r2SCAN meta-GGA gives a neutral O vacancy (site 4 of 4) in a sheet of W4S3O5 (36-atom cell) (remark: doubtful) a conduction band minimum below the vacuum level of 4.32 eV. GGA-PBEsol predicts that a (110) film of ZnS (about 10 Å thick, with O for the outermost S) has a conduction band minimum below the vacuum level of 4.30 eV. rVV10 gives a sheet of Sc4SeTe5 (space group Cm) (1 layer) a conduction band minimum below the vacuum level of 4.94 eV. r2SCAN meta-GGA predicts that a LiNbO3-type TaLiO3(11-20) slab (7.7 Å thick film) has a conduction band minimum below the vacuum level of 3.72 eV. rev-vdW-DF2 gives a 2D form of rhombohedral Zn2PI (space group R3m, no. 160) (1 layer thick) (remark: doubtful) a conduction band minimum below the vacuum level of 2.99 eV. Measurements on CdS (P63mc) find an electron affinity of 4.8 eV (single crystal, photoemission). GGA-PBE predicts that a wurtzite CdS(11-20) slab (8.4 Å thick film) has a conduction band minimum below the vacuum level of 4.28 eV. GGA-PBEsol predicts that the (11-20) surface of ilmenite-type ZnGeO3 (space group R-3) (5.0 Å film) has a conduction band minimum below the vacuum level of 5.02 eV. rev-vdW-DF2 predicts that a 2D form of monoclinic ordered HfS0.5Se1.5 (space group Pm, no. 6) (1 layer thick) has a conduction band minimum below the vacuum level of 5.21 eV. PBEsol+D3(BJ) gives a monoclinic BaNCSCl(0 1 0) slab (space group P21/m, no. 11) (9.1 Å thick film) a conduction band minimum below the vacuum level of 1.76 eV. HSE06@PBE predicts that a film, in (110) orientation, of ordered Mg0.5Zn0.5O (film thickness ~8 Å, {100}-oriented with respect to the parent cubic axes) has a conduction band minimum below the vacuum level of 2.89 eV. PBE0@PBE gives a rhombohedral ordered Ga0.5Al0.5N(11-20) slab (space group R3m, no. 160) (4.7 Å thick film) a conduction band minimum below the vacuum level of 3.32 eV. GGA-PBEsol gives a chalcopyrite GaCuTe2(1 1 0) slab (6.4 Å thick film) a conduction band minimum below the vacuum level of 4.72 eV. HSE06@PBE gives a trigonal AlGaInAs3(11-20) slab (space group P3m1, no. 156) (6.2 Å thick film) a conduction band minimum below the vacuum level of 4.58 eV. DFT-LDA gives an orthorhombic WTiO5(1 0 0) slab (space group Pmn21, no. 31) (3.8 Å thick film) a conduction band minimum below the vacuum level of 4.57 eV. r2SCAN meta-GGA gives a rhombohedral ordered Hg0.5Zn0.5Se(11-20) slab (space group R3m, no. 160) (8.3 Å thick film) a conduction band minimum below the vacuum level of 4.41 eV. DFT-LDA predicts that a 2D form of triclinic InBiI2Br4 (space group P1, no. 1) (3L) has a conduction band minimum below the vacuum level of 4.63 eV.